First-principles data

Compound, Space group, Case, Method, Volume [Å³/atom], measured
monoclinic TaTe2, C2/m, under 6 GPa pressure, rev-vdW-DF2, 23.9, TaTe2 (C2/m) at ambient pressure: volume 26.32 Å³/atom (diffraction)
tetragonal MgLi2SiSe4, I-42m, -, DFT-LDA, 22.6, -
hexagonal Mn4ZnGaN2 (manganese zinc gallium nitride), P-6m2, -, GGA-PBEsol, 10.5, -
rhombohedral ZnP2 (zinc phosphide), R3m, -, r²SCAN+rVV10, 15.7, ZnP2 (P43212): volume 19.82 Å³/atom (diffraction)
PbTi2SiO6, Fm-3m, at 8 GPa, SevenNet-0 (machine-learned potential), 11.5, -
SrSbAsO6, P-31m, -, r²SCAN, 13.6, -
tetragonal intermetallic Hf2TiRu, P4/mmm, ε_biax = +0.75% in the (001) plane, GGA-PBEsol, 17.9, -
stannite Cu2ZnSiTe4, I-42m, -, AM05, 26.2, -
Pd2Ni2In2BiSb, Pm, -, PET-OMat-S (machine-learned potential), 19.8, -
orthorhombic In2B2As3Sb, Fmm2, -, GGA-PBEsol, 21.3, -
Fe2Co3Cu3, P-4m2, -, GGA-PBEsol, 11.0, -
rutile WO2, -, under 4.5 GPa pressure, SCAN, 10.8, WO2 (P21/c) at ambient pressure: volume 11.09 Å³/atom (diffraction)
α-AgAlO2, -, uniaxial [1-100] strain of -0.8%, r²SCAN, 10.9, unstrained AgAlO2 (P63/mmc): volume 11.09 Å³/atom (diffraction)
monoclinic Sn2GeTe3, C2/c, -, BEEF-vdW, 32.2, -
Li4Co7O16, P21, -, GGA-PBEsol, 9.4, -
monoclinic intermetallic MgHfZnCd, Cm, -, GGA-PBEsol, 18.7, -
monoclinic LiLu2OsO6 (lithium lutetium osmium oxide), P21/c, -, GGA-PBEsol, 11.0, -
orthorhombic intermetallic Au3AgIn3Sn2, C2221, -, r²SCAN, 23.5, -
MnNi6Zn, P4/mmm, -, GGA-PBEsol, 10.8, -
BaLaS2H, P4/nmm, -, GGA-PBEsol, 24.8, -
Hf2NbB4, Immm, -, DFT-LDA, 10.8, -
TlSe-type InGaTe2, I4/mcm, -, TM, 28.2, -
monoclinic Ag2ZnSiSSe3, Cc, -, r²SCAN, 23.2, -
ZnO, F-43m, -, PET-MAD-S 1.6 (machine-learned potential), 11.8, "ZnO (P63mc): volume 11.90 Å³/atom (293 K, diffraction)"